DFT (r2SCAN) run on Sr4Bi2Sb (I-42d) finished: mean density of states in a window of roughly ±0.4 eV centred on E_F = 0.721 states/eV per atom
r2SCAN-L run on hexagonal Nb2AuC (P63/mmc, #194) finished: mean density of states in a window of roughly ±0.4 eV centred on E_F = 0.555 states/eV per atom
hybrid DFT (HSE06) run on cubic Cs2CrF6 (Fm-3m, #225), (110) face, 9.4 Å film finished: maximum site-projected spin moment = 1.938 Bohr magnetons
hybrid DFT (HSE06) run on hexagonal MoRu3 (P63/mmc, #194) finished: E_f = -0.07 eV atom⁻¹
hybrid DFT (HSE06) run on trigonal SrMgZn2Si2 (P-3m1, #164), (11-20) face, 4.2 Å film finished: VBM depth below vacuum = 3.98 eV
r2SCAN+rVV10 run on tetragonal Co2PtNi2Al5 (P4mm, #99), neutral Al monovacancy (next to 5 Al, 4 Co and 4 Pt), 40-atom cell, from the pure elements (remark: doubtful: it includes the strain energy of another functional's geometry) finished: defect formation energy = 2.23 eV
DFT-PBEsol run on orthorhombic aluminium tetraoxycarbide (Al4CO4) (Cmc21, #36) finished: E_f = -2.33 eV atom⁻¹; vs experiment: formation enthalpy = -2303 kJ/mol (powder, 298.15 K, vapour pressure measurements)
PET-OMAD-S+D3(BJ) (machine-learned potential) run on Ga5PAs3Sb (Cm) finished: Θ_D (elastic) = 308.9 K